First-principles data

[r²SCAN] Rb4Mg3F10 [I4/mmm]: volumetric mass density = 4.06 g/cm^3, cohesive energy per atom = 4.46 eV/atom
[r²SCAN] BaOs4Sb12 [Im-3]: shear modulus μ = 58 GPa, modulus of elasticity = 147 GPa
[r²SCAN+rVV10] NbWSe4 [Pm]: volumetric mass density = 7.69 g/cm^3, energy relative to the most stable decomposition products = 15 meV/atom, cohesive energy per atom = 5.13 eV/atom, DOS at the Fermi level = 0.19 per eV per atom
[r²SCAN+rVV10] (111) MgCuIn surface [F-43m]: surface energy = 1.02 J m⁻²
[r²SCAN+U] huntite-type ErFe3(BO3)4 [R32]: volume per atom = 9.9 Å3/atom; vs experiment: volume 10.03 Å³/atom (296 K, diffraction)
[HSE] SrH(OH) [P4/nmm]: volume per atom = 11.5 Å3/atom
[r²SCAN+rVV10] La2EuO3 [P-3m1]: heat of formation = -3.12 eV/atom
[GGA-PBEsol] Zr5C4 [I4/m]: compression modulus = 194 GPa